Simulation summary

When Ba2ZrPbO6 [P4/mmm] (at 8 GPa) is calculated with r2SCAN, the average volume per atom is 14.5 Å³/atom.
When NiSe [R3m, no. 160] is calculated with r2SCAN, the average volume per atom is 15.8 Å³/atom. When NiSe (P63/mmc) is measured, the volume is 15.55 Å³/atom (diffraction).